First-principles data

Within HSE06+D3, TaSbO4 [Pnna] is found to have a calculated minimum direct band gap of 4.14 eV, a crystallographic density Dx of 7.65 g/cm^3 and a ΔE vs. competing phases of -36 meV atom⁻¹. As measured, TaSbO4 (stibiotantalite, Pna21) has a density of 7.53 g/cm³. As measured, TaSbO4 (Pna21) has a band gap of 3.7 eV (powder, diffuse reflectance).